DFT results

* InSb-IV in Cmcm, no. 63: MACE-MPA-0 (machine-learned potential) (remark: doubtful: it relaxed to a cell whose proportions differ from the given one's by over 8%; without LO-TO splitting) top optical phonon 132 cm-1; vs observed: InSb (F-43m): highest zone-centre phonon = 184.8 cm⁻¹
* Al1 As1 In1 P1 in Pmm2, no. 25, -1.5% uniaxial deformation along [001]: PBEsol (remark: without LO-TO splitting) top optical phonon 404 cm-1
* B2 Se4 Sn1 in I422, no. 97: PBEsol (remark: without LO-TO splitting) top optical phonon 693 cm-1
* MgTiAu4 in Cmmm: PET-OMAD-S (machine-learned potential) (remark: without LO-TO splitting) top optical phonon 257 cm-1
* strontium magnesium oxide (Sr2Mg3O5) in Immm, no. 71, +1.6% uniaxial deformation along [001]: HSE06 (remark: without LO-TO splitting) top optical phonon 589 cm-1
* La-Ir-Ga compound LaIrGa3 in I4mm, no. 107: MACE-MPA-0 (machine-learned potential) (remark: without LO-TO splitting) top optical phonon 218 cm-1
* Si3GeC6 in Cm: r²SCAN (remark: without LO-TO splitting) top optical phonon 967 cm-1
* Ti-Nb-Al compound Ti2NbAl5 in I4/mmm, no. 139: PET-OMAD-S (machine-learned potential) (remark: without LO-TO splitting) top optical phonon 331 cm-1